Formula  Symmetry  System  Method  Remark  Result  measured
tetragonal TlInSe2  I4/mcm  -  GGA-PBEsol  -  lattice constant a 7.987 Å; lattice constant c 6.814 Å; density 7.290 g/cm³; mean distance to the nearest neighbour 2.817 Å; shortest distance between two atoms 2.622 Å  a = 8.075 Å, density = 7.18 g/cm³ (tetragonal, single crystal, 293 K)
Al3GaO6 (aluminum gallium oxide)  R3  tin on the aluminum site (Sn_Al) (site 2 of 3), 1/12 substitution  GGA-PBE  -  lattice constant a 4.940 Å; lattice constant c 13.41 Å; mean distance from the doped site to its 6 nearest neighbours 2.186 Å; change in volume per atom 4.113 %  -
SnSi2 (tin silicide)  F222  bismuth on the tin site (Bi_Sn), 10% Bi-doped, under +1.6% (110) epitaxial strain  GGA-PBEsol  -  lattice constant a 5.724 Å; lattice constant b 5.892 Å; lattice constant c 17.71 Å; mean distance from the doped site to its 4 nearest neighbours 2.691 Å; change in volume per atom 0.098 %  -
Hf2CN  R-3m  phosphorus on the carbon site (P_C), 12.5% P-doped  GGA-PBEsol  -  lattice constant a 3.253 Å; lattice constant c 15.91 Å; mean distance from the doped site to its 6 nearest neighbours 2.415 Å; change in volume per atom 2.602 %  -
GaAl3N4  P3m1  C substituting for N (site 4 of 4), under +3% of biaxial strain in the (0001) plane, 25% C  GGA-PBEsol  -  lattice constant a 3.224 Å; lattice constant c 10.36 Å; mean distance from the doped site to its 4 nearest neighbours 2.026 Å; change in volume per atom 4.464 %  -
BAs  -  germanium on the arsenic site (Ge_As) in a sheet, 1/16 substitution  GGA-PBEsol  -  lattice constant a 3.369 Å; height between the outermost atoms 0.000 Å; mean distance from the doped site to its 3 nearest neighbours 1.969 Å; change in area per atom 0.385 %  -
GeSSe  Cc  antimony on the selenium site (Sb_Se), 12.5% Sb-doped  GGA-PBEsol  -  lattice constant a 7.894 Å; lattice constant b 7.911 Å; lattice constant c 6.081 Å; mean distance from the doped site to its 2 nearest neighbours 2.652 Å; change in volume per atom -0.589 %  -
Ge3Si  P3m1  -  GGA-PBEsol  -  lattice constant a 3.960 Å; lattice constant c 6.527 Å  -
Zr3Si5C8  P-4  Sb substituting for Si (site 4 of 4), 1 in 10  DFT-LDA  -  lattice constant a 4.694 Å; lattice constant c 8.967 Å; change in volume per atom 2.324 %  -
CuZnS2  P3m1  under +2% of biaxial strain in the (0001) plane  GGA-PBEsol  -  lattice constant a 3.741 Å; lattice constant c 6.088 Å  -
NbO2 (niobium oxide)  I4_1/a  -  GGA-PBE  -  lattice constant a 9.714 Å; lattice constant c 6.042 Å  -
8H-ZnS  P63mc  -  GGA-PBE  -  lattice constant a 3.849 Å; lattice constant c 25.17 Å  a = 3.82, c = 24.96 Å (8H)
InGa5P2As4  P3m1  Ge substituting for Ga (site 5 of 5), 1 in 15  GGA-PBEsol  -  lattice constant a 3.993 Å; lattice constant c 19.82 Å; mean distance from the doped site to its 4 nearest neighbours 2.497 Å; change in volume per atom 0.730 %  -
Ga2PSb  P3m1  -  GGA-PBE  -  lattice constant a 4.131 Å; lattice constant c 6.836 Å; density 4.802 g/cm³; mean distance to the nearest neighbour 2.470 Å; shortest distance between two atoms 2.394 Å  -
MnFeC2O6  R-3  boron on the carbon site (B_C), 1/8 substitution  GGA-PBEsol  not the ground state  lattice constant a 4.711 Å; lattice constant c 15.18 Å; mean distance from the doped site to its 3 nearest neighbours 1.381 Å; change in volume per atom -0.168 %  -
WMoSi4 (tungsten molybdenum silicide)  Pmmn  -  GGA-PBE  -  lattice constant a 3.224 Å; lattice constant b 7.868 Å; lattice constant c 6.451 Å  -
ScAlN2  C2/m  O substituting for N (next to 4 Al and 2 Sc), 1 in 16  GGA-PBEsol  -  lattice constant a 10.05 Å; lattice constant b 3.028 Å; lattice constant c 5.256 Å; mean distance from the doped site to its 6 nearest neighbours 2.205 Å; change in volume per atom -0.082 %  -
rock-salt SrS  -  sodium on the strontium site (Na_Sr), 1/16 substitution  GGA-PBE  -  lattice constant a 6.051 Å; mean distance from the doped site to its 6 nearest neighbours 3.060 Å; change in volume per atom -0.448 %  -
PtPdSi (platinum palladium silicide)  I-4m2  aluminum on the silicon site (Al_Si), 1/8 substitution  GGA-PBEsol  -  lattice constant a 4.013 Å; lattice constant c 5.670 Å; mean distance from the doped site to its 8 nearest neighbours 2.496 Å; change in volume per atom 0.380 %  -
NbWS2Se2  -  free-standing 2D crystal  GGA-PBEsol  -  lattice constant a 3.297 Å; lattice constant b 5.721 Å; height between the outermost atoms 3.239 Å  -
VCoSi (vanadium cobalt silicide)  F-43m  palladium on the cobalt site (Pd_Co), 12.5% Pd-doped  r²SCAN  -  lattice constant a 5.427 Å; mean distance from the doped site to its 8 nearest neighbours 2.448 Å; change in volume per atom 2.606 %  -
TaWSi4 (tantalum tungsten silicide)  -  (010) thin film, ~8 Å thick ({001} of the parent tetragonal lattice)  GGA-PBEsol  -  lattice constant a 4.566 Å; lattice constant b 4.569 Å; mean distance to the nearest neighbour 2.534 Å; height between the outermost atoms 6.376 Å  -
Ga4AlP2As3  I-4m2  -  GGA-PBEsol  -  lattice constant a 3.943 Å; lattice constant c 27.84 Å; density 4.547 g/cm³; mean distance to the nearest neighbour 2.402 Å; shortest distance between two atoms 2.378 Å  -
HfSn2S6 (hafnium tin sulfide)  C2/m  -  PBE+D3(BJ)  -  lattice constant a 19.05 Å; lattice constant b 3.640 Å; lattice constant c 5.809 Å; density 5.015 g/cm³; mean distance to the nearest neighbour 2.559 Å; β of the conventional cell 91.23 °  -
MgCd2Zn3O6 (magnesium cadmium zinc oxide)  P3m1  silver on the zinc site (Ag_Zn) (site 2 of 3), 1/9 substitution  GGA-PBE  -  lattice constant a 3.413 Å; lattice constant c 16.71 Å; mean distance from the doped site to its 4 nearest neighbours 2.267 Å; change in volume per atom 1.644 %  -
intermetallic AuAg2  P-3m1  -  GGA-PBE  -  lattice constant a 2.938 Å; lattice constant c 7.160 Å; density 12.81 g/cm³; mean distance to the nearest neighbour 2.918 Å; shortest distance between two atoms 2.908 Å  -
barringerite (Fe2P)  -  -  GGA-PBE  -  lattice constant a 5.801 Å; lattice constant c 3.430 Å  a = 5.69, c = 3.458 Å (diffraction)
rutile HfO2  -  -  GGA-PBEsol  -  lattice constant a 4.830 Å; lattice constant c 3.210 Å  -
GdGaO3 (gadolinium gallium oxide)  C2/m  -  GGA-PBEsol  -  lattice constant a 12.83 Å; lattice constant b 3.656 Å; lattice constant c 5.795 Å; density 6.735 g/cm³; mean distance to the nearest neighbour 1.966 Å; β of the conventional cell 94.17 °  -
Si  P-1  arsenic substitutional (As_Si) (site 4 of 4), 1/32 substitution  GGA-PBEsol  -  lattice constant a 3.902 Å; lattice constant b 6.271 Å; lattice constant c 7.157 Å; mean distance from the doped site to its 4 nearest neighbours 2.416 Å; change in volume per atom 0.193 %  -
PdCoSi4 (palladium cobalt silicide)  P4/mmm  copper on the cobalt site (Cu_Co), 12.5% Cu-doped  GGA-PBE  -  lattice constant a 3.859 Å; lattice constant c 5.850 Å; mean distance from the doped site to its 8 nearest neighbours 2.419 Å; change in volume per atom 0.832 %  -
NbNi3  Pmmn  -  GGA-PBEsol  -  lattice constant a 4.195 Å; lattice constant b 5.048 Å; lattice constant c 4.496 Å  a = 4.26, b = 5.116, c = 4.565 Å (diffraction, on the paper's own axes)